First-principles data

NaAl₅P₄Te₂ [I4̄m2] was studied in r2SCAN meta-GGA, where its cell volume per atom equals 23 Å³ per atom.

Mg3RuO5 [Cm] was studied in r2SCAN meta-GGA, where its cell volume per atom equals 11 Å³ per atom.

SrCa2Fe6As6 [C2/m] was studied in r2SCAN meta-GGA, where its cell volume per atom equals 19 Å³ per atom.

Within DFT (PBEsol), FeGe₂ (iron germanide) [P4/mmm] is found to have a cell volume per atom of 14 Å³ per atom.

In₂GeSe₄ [C2/m] was studied in r2SCAN+rVV10, where its cell volume per atom equals 25 Å³ per atom.

Cu₂Be₂O₅ (copper beryllium oxide) [Pm] was studied in r2SCAN meta-GGA, where its cell volume per atom equals 11 Å³ per atom.

Within r2SCAN meta-GGA, Ca₄TiAs₄ (calcium titanium arsenide) [P2₁2₁2₁] is found to have a cell volume per atom of 25 Å³ per atom.

NbAsO3 [C2/c] was studied in r2SCAN+rVV10, where its cell volume per atom equals 14 Å³ per atom.

Within r2SCAN+U, InGaV2O6 [Pna21] is found to have a cell volume per atom of 11 Å³ per atom.

Within r2SCAN+rVV10, Tl₂PdTe₂ (thallium palladium telluride) [Pbam] is found to have a cell volume per atom of 29 Å³ per atom.

Within r2SCAN+rVV10, InP (indium phosphide) is found to have a cell volume per atom of 25 Å³ per atom. In experiments on it, the volume is 25.27 Å³/atom (diffraction).

Within r2SCAN meta-GGA, the V-Pd-Cu compound VPd₂Cu [I4/mmm] is found to have a cell volume per atom of 14 Å³ per atom.

ZnScGaZrN4 [P3m1] was studied in r2SCAN meta-GGA, where its cell volume per atom equals 12 Å³ per atom.

Ba2SrNb2As4 [C2/m] was studied in r2SCAN meta-GGA, where its cell volume per atom equals 29 Å³ per atom.

BiCuNi₂O₆ (bismuth copper nickel oxide) [Pnnm] was studied in r2SCAN+U+rVV10, where its cell volume per atom equals 11 Å³ per atom.

Within r2SCAN meta-GGA, Sc₄B (scandium boride) [R3̄m] is found to have a cell volume per atom of 20 Å³ per atom.

the Fe-Co-Ir-Pt compound FeCoIrPt [P4/mmm] was studied in r2SCAN meta-GGA, where its cell volume per atom equals 13 Å³ per atom.

CoWN₂ (cobalt tungsten nitride) [P6₃/mmc] was studied in r2SCAN meta-GGA, where its cell volume per atom equals 10 Å³ per atom.

Within r2SCAN+rVV10, BP3O6N2 [C2] is found to have a cell volume per atom of 11 Å³ per atom.

Within r2SCAN+rVV10, Ag₃SbO₃ [P3̄1m] is found to have a cell volume per atom of 15 Å³ per atom.

Cu₈Si₂₅ (copper silicide) [P3̄m1] (nonmagnetic calculation) was studied in r2SCAN meta-GGA, where its cell volume per atom equals 18 Å³ per atom.

OsSbO₅ [P2₁/c] was studied in r2SCAN+rVV10, where its cell volume per atom equals 11 Å³ per atom.

Within r2SCAN+rVV10, Au₄MoTe₄ (gold molybdenum telluride) [P3̄] is found to have a cell volume per atom of 28 Å³ per atom.

Within r2SCAN meta-GGA, the Hf-Ta-Os-Al compound HfTaOs₄Al₂ [P4/mmm] is found to have a cell volume per atom of 15 Å³ per atom.

Within r2SCAN+rVV10, AsF3 [Pna21] is found to have a cell volume per atom of 15 Å³ per atom.

Within DFT (PBEsol), Ti2Co3CuGa2 [P4/nmm] is found to have a cell volume per atom of 12 Å³ per atom.

Within r2SCAN+rVV10, the Pt-Cu-Al compound PtCu₂Al₂ [I4̄2d] is found to have a cell volume per atom of 17 Å³ per atom.

Y₂TiO₅ (yttrium titanium oxide) [C2/m] was studied in r2SCAN meta-GGA, where its cell volume per atom equals 13 Å³ per atom.

Within r2SCAN meta-GGA, ScIr₆SnB (scandium iridium tin boride) [F4̄3m] is found to have a cell volume per atom of 14 Å³ per atom.

Within r2SCAN meta-GGA, InGeRuO₆ [P3̄1c] is found to have a cell volume per atom of 11 Å³ per atom.

FeGa₂S₅ (iron gallium sulfide) [P2/c] was studied in r2SCAN+rVV10, where its cell volume per atom equals 19 Å³ per atom.

La₅PbSi₂O [I4/mcm] was studied in r2SCAN meta-GGA, where its cell volume per atom equals 29 Å³ per atom.